{"formula": "cadmium chromium selenide spinel", "case": "neutral point defect V(Cr), pure-element reservoirs, 28-atom supercell", "xc": "MACE-MPA-0 (machine-learned potential)", "defect formation energy [eV]": 2.71}
{"formula": "O4TiV", "sg": "P-421m", "case": "(100) facet, 9.1 Å thick layer", "xc": "PBEsol", "surface energy [J/m²]": 0.71}
{"formula": "Al2As5Ga2In", "sg": "Cm", "case": "(010) facet, 4.1 Å thick layer", "xc": "PET-MAD-S 1.6 (machine-learned potential)", "surface energy [J/m²]": 0.58}
{"formula": "Br3Cs2I3Sn", "sg": "Fmm2", "case": "point defect S(I) (site 2 of 2), 16.7% S doping", "xc": "PBE", "lattice constant a [Å]": 11.27, "lattice constant b [Å]": 12.16, "lattice constant c [Å]": 11.45, "mean distance from the doped site to its nearest neighbour [Å]": 2.411, "change in volume per atom [%]": -2.048}
{"formula": "MoO4W", "case": "point defect Cr(Mo) in a sheet, sublattice concentration 1/6", "xc": "r2SCAN", "remark": "doubtful", "electron affinity [eV]": 5.88}
{"formula": "Mg2CdZnO4", "sg": "P4/mmm", "case": "P substituting for O (next to 2 Cd and 4 Mg), 1 in 16", "xc": "MACE-MPA-0 (machine-learned potential)", "substitution energy [eV]": 6.16}
{"formula": "Mg2SSeTe2Zn2", "sg": "Pm", "xc": "PBEsol", "volume [Å³ per atom]": 26.3}
{"formula": "AlAs3GaIn", "sg": "P3m1", "xc": "HSE06@PBE", "calculated band gap [eV]": 1.08}
{"formula": "Mg2Cu3Ag", "sg": "R-3m", "xc": "PET-OMat-S (machine-learned potential)", "volume [Å³ per atom]": 15.7}
{"formula": "rock-salt NaBr", "sg": "Fm-3m", "case": "(001) surface, 12.1 Å film", "xc": "r2SCAN", "electron affinity [eV]": 1.76, "expt.": "NaBr (Fm-3m): electron affinity = 0.4 eV (experimental parameter quoted from the review by Poole et al.)"}
{"formula": "vanadium dioxide(R)", "case": "(100) facet, 9.1 Å thick layer", "xc": "PBEsol", "surface energy [J/m²]": 0.71}
{"formula": "O6PbSnSrTi", "sg": "F-43m", "xc": "revPBE", "highest zone-centre vibration of the computed cell [cm⁻¹]": 764.1}